DFT-PBE gives Rb2NaRhCl6 (Fm-3m) an enthalpy of formation of -1.45 eV per atom.
r²SCAN+rVV10 gives P8Cl (C2/m) an enthalpy of formation of -0.11 eV per atom.
DFT (r2SCAN) predicts that YbAuBi (F-43m) (non-spin-polarized) has an enthalpy of formation of -0.81 eV per atom.
r²SCANh predicts that K2MnOF4 (P4/mmm) has an enthalpy of formation of -2.77 eV per atom.
DFT (r2SCAN) predicts that MnFeO2(OH)2 (Fdd2) has an enthalpy of formation of -1.55 eV per atom.
DFT (r2SCAN) gives LiTmAg3Al (R3m) an enthalpy of formation of -0.26 eV per atom.
r²SCAN+U+rVV10 predicts that SrMoO3 (P21/m) has an enthalpy of formation of -2.66 eV per atom. When SrMoO3 (Pm-3m) is measured, the formation enthalpy is -306 kcal/mol (298 K).
DFT (r2SCAN) predicts that Al2Si2O7 (P-31m) has an enthalpy of formation of -3.13 eV per atom. In experiments on Al2Si2O7 (metakaolinite), the formation enthalpy is -3341 kJ/mol (298 K).
DFT (r2SCAN) gives TiO2 (Pmmn) an enthalpy of formation of -3.26 eV per atom. In experiments on TiO2 (phase not stated), the formation enthalpy is -944.7 kJ/mol (298 K).
DFT (r2SCAN) gives Sr2Mn3Ti2O10 (Imm2) an enthalpy of formation of -2.81 eV per atom.
r²SCAN+U predicts that CrICl (C2/c) has an enthalpy of formation of -0.96 eV per atom.
r²SCAN+rVV10 gives Zr3ON3Br (Cmcm) an enthalpy of formation of -2.23 eV per atom.
DFT-PBE gives AlB2-type MnB2 an enthalpy of formation of -0.30 eV per atom. When it is measured, the formation enthalpy is -63.4 kJ/mol, or -0.219 eV per atom (at 298 K, by high-temperature solution calorimetry).
DFT-PBEsol predicts that YMn2Ge2 (I4/mmm) has an enthalpy of formation of -0.50 eV per atom.
r²SCAN+rVV10 gives Mn3Rh4Bi (R-3m) an enthalpy of formation of -0.37 eV per atom.
DFT-PBE gives YMn2Co2 (I4/mmm) an enthalpy of formation of -0.03 eV per atom.
DFT (r2SCAN) predicts that KIr4As2 (Cmmm) has an enthalpy of formation of -0.29 eV per atom.
DFT (r2SCAN) predicts that KSi2BS6 (C2) has an enthalpy of formation of -0.77 eV per atom.
DFT (LDA) gives Ru2Be (Fddd) an enthalpy of formation of -0.12 eV per atom.
DFT (r2SCAN) predicts that GdBS3 (P-1) has an enthalpy of formation of -1.35 eV per atom.
DFT (r2SCAN) gives NaAg2RhF6 (Fm-3m) an enthalpy of formation of -1.77 eV per atom.
DFT-PBE predicts that NaPF6 (R-3) has an enthalpy of formation of -2.72 eV per atom.
r²SCAN+rVV10 gives CsCu2I3 (Cmcm) an enthalpy of formation of -0.72 eV per atom.
r²SCAN+rVV10 predicts that CuAl2PS2 (I-4m2) has an enthalpy of formation of -0.87 eV per atom.
DFT (r2SCAN) predicts that ZrMnP (P-62m) has an enthalpy of formation of -1.07 eV per atom.
DFT-PBE gives LaOsIrSi2 (I-4m2) an enthalpy of formation of -0.88 eV per atom.
DFT (r2SCAN) gives Ti4Co7Ge6 (Im-3m) an enthalpy of formation of -0.42 eV per atom.
r²SCAN+rVV10 gives Cs2MgNiCl6 (P-3m1) an enthalpy of formation of -2.02 eV per atom.
hybrid DFT (HSE06) gives LiAlSi2N4 (Pc) an enthalpy of formation of -1.30 eV per atom.
r²SCAN+U gives UV2O6 (P-1) an enthalpy of formation of -2.95 eV per atom.
DFT (r2SCAN) gives SrFeON (I2_12_12_1) an enthalpy of formation of -1.35 eV per atom.
r²SCAN+rVV10 gives CdPoO3 (Cc) an enthalpy of formation of -1.21 eV per atom.